Crystal	Case	Theory	Theoretical smallest direct gap [eV]	lab value
alpha-alane (aluminium hydride)	pressure: 10 GPa	vdW-DF-C09	3.276	AlH3 (R-3c) at ambient pressure: optical gap = 3.72 eV (powder, UV-vis diffuse reflectance absorption edge)